Formula; Space group; Case; observed; Theory; Remark; Result
trigonal tellurium; P3_121; +2% equibiaxial strain in (0001); unstrained Te (hexagonal, P3121): band gap = 0.33 eV; r2SCAN+D4; -; calculated E_g^dir 0.546 eV
Mn2AlB2 MAB phase; Cmmm; -; -; GGA-PBE; -; net magnetic moment μ 0.2 μB per atom
ZrSiC2; P3m1; P3m1-type order, 25% pairs of dissimilar atoms; -; GGA-PBE; -; V/N 13 Å^3/atom
Sr2CuO4; I4/mmm; uniaxial strain ε = -1.5% along [001]; -; vdW-DF; doubtful; mean density of states in a window of roughly ±0.2 eV centred on E_F 0.577 states/eV per atom
TaSiC2; P3m1; +1.5% equibiaxial strain in (0001); -; GGA-PBE; -; "a-axis lattice constant 3.270 Å; c lattice constant 10.92 Å; density ρ 7.656 g cm⁻³; average nearest-neighbor distance 1.983 Å; min. Ta–1NN distance 2.040 Å; maximum first-shell bond length around tantalum 2.177 Å"
InBSb2; P-4m2; uniaxial strain ε = +3% along [001]; -; PET-OMat-S (machine-learned potential); -; V/N 27 Å^3/atom
ideal beta-cristobalite germanium oxide; -; -; GeO2 (rutile, P42/mnm): optical gap = 5.35 eV (direct-allowed transition); B3LYP; -; calculated E_g^dir 4.575 eV
La2NiAl8; P4/mmm; shear strain of +1.12% between the [001] and [110] directions; -; SevenNet-0 (machine-learned potential); -; "total energy per atom referenced to zero strain 7.858 meV per atom; shear stress component 0.350 GPa"
YZrPt4; F-43m; -; -; GGA-PBE; -; mean density of states in a window of roughly ±0.2 eV centred on E_F 0.601 states/eV per atom
rock-salt boron nitride; -; -; -; GGA-PBE; doubtful: it includes the strain energy of another functional's geometry; structural energy difference relative to the P63/mmc form 1811 meV per atom
Ti4CN3; C2/m; +1% equibiaxial strain in (010); -; GFN1-xTB (tight binding); -; V/N 9 Å^3/atom
HfZrSe4; P-3m1; -; -; PBE0@PBE; -; calculated band gap E_g 1.6 eV
bismuth(III) telluride; R-3m; -; smallest direct gap = 0.18 eV; r2SCAN+D4; -; calculated E_g^dir 0.737 eV
enargite-type copper selenophosphate; -; +0.5% equibiaxial strain in (100); Cu3PSe4 (Pmn21): a = 7.685, b = 6.656, c = 6.377 Å (on the paper's own axes); r²SCAN; -; "a-axis lattice constant 7.646 Å; b lattice parameter 6.700 Å; c lattice constant 6.407 Å; density ρ 5.438 g cm⁻³; average nearest-neighbor distance 2.319 Å; min. Se–1NN distance 2.263 Å"
zinc-blende tin carbide; F-43m; -; -; B3PW91; doubtful: the pseudopotential, basis or grid may have caused an error; calculated band gap E_g 2.6 eV
ordered W0.5Mo0.5S2; -; nanosheet, in-plane ε_xx = ε_yy = -0.75%; -; PET-MAD-S 1.6 (machine-learned potential); -; "total energy per atom referenced to zero strain 1.935 meV per atom; mean normal membrane stress (tension positive) -1.411 N/m"